* Cr [Im-3m]: r2SCAN+SOC computed E_g 0.00 eV; vs experiment: band gap 0 eV (bcc, a metal, no gap)
* TiWMoCo [Imm2]: PBEsol volume 14.3 A^3/atom
* Li2GeTe3 [Imm2]: r²SCAN volume 30.4 A^3/atom
* ordered Ti3Te0.5S0.5 [Amm2], 1 + 1 superlattice: MS-B86bl (remark: doubtful: it includes the strain energy of another functional's geometry) E_f -0.56 eV/atom
* YCu2Ni2In [P-4m2], 2 + 2 superlattice: vdW-DF-cx (remark: doubtful: it includes the strain energy of another functional's geometry) E_f -0.35 eV/atom
* Sc4BC [Imma], 1 + 1 superlattice: MGGAC DOS near E_F (about ±0.4 eV) 0.709 states/eV per atom
* HfZrCu2SnSiP2 [Pmm2], 1 + 1 superlattice: HSE06 computed E_g 0.00 eV
* HgCu2SbS4 [I-42m]: MS2 (remark: doubtful: the average over energy may be far from the value at the Fermi level itself, and can even change the other way) DOS near E_F (about ±0.4 eV) 0.308 states/eV per atom
* Ru2CuAl3 [Cmmm]: PET-OMat-S (machine-learned potential) bulk modulus K 169 GPa
* Ba2PtCuSb2 [P-6m2]: r²SCAN volume 29.6 A^3/atom
* NiAs-type SnCu [P63/mmc]: PBEsol+SOC (remark: doubtful: it includes the strain energy of another functional's geometry) E_f -0.07 eV/atom
* Zr8Rh2CuAg [Pmmm], 1 + 1 superlattice: mBEEF (remark: doubtful: it includes the strain energy of another functional's geometry) E_f -0.39 eV/atom
* Ce2NiZn3 [Pmm2]: PET-OMat-S (machine-learned potential) Debye temperature from elastic constants 220.5 K
* ordered Hf0.5Ti0.5Cr2 [F-43m], 1 + 1 superlattice: LDA+SOC DOS near E_F (about ±0.4 eV) 0.733 states/eV per atom
* TaNbS4 [P3m1], 2 + 2 superlattice: optB88-vdW (remark: doubtful: it includes the strain energy of another functional's geometry) E_f -1.28 eV/atom
* L10 NiFe [P4/mmm]: PBEsol S-wave velocity of the polycrystalline material 3.423 km/s, Debye temperature from elastic constants 514.7 K; vs experiment: NiFe (alloy, Fm-3m): Debye temperature 419 K (from elastic constants, from low-temperature single-crystal elastic constants)
* Ge2BiAsSe2 [P21/m], 2 + 2 superlattice: rev-vdW-DF2 DOS near E_F (about ±0.4 eV) 0.180 states/eV per atom
* Ta2VFe [P4/mmm]: r²SCAN (remark: doubtful) net magnetization 0.03 μB per atom
* TiMoS2Se2 [P3m1]: PBEsol+DMFT maximum long-time d-shell magnetic moment in the paramagnetic phase 0.056 Bohr magnetons, largest instantaneous d-shell magnetic moment 1.755 Bohr magnetons, mass enhancement m*/m 1.093
* Ca2MgGa7 [P-4m2]: mBEEF DOS near E_F (about ±0.4 eV) 0.244 states/eV per atom
* CdSiAsP [I212121], 1 + 1 superlattice: SevenNet-l3i5+D3(BJ) (machine-learned potential) E_f -0.14 eV/atom
* Sc4SbAsS2 [R-3m], 1 + 1 superlattice: HSE12s volume 20.0 A^3/atom
* BaCaAg4Ge4 [P4/nmm], 2 + 2 superlattice: PBEsol (remark: doubtful: the k-mesh, or the interpolation on it, may be too coarse) DOS near E_F (about ±0.4 eV) 0.332 states/eV per atom
* Ru3P2 [P-3m1]: LDA volume 13.3 A^3/atom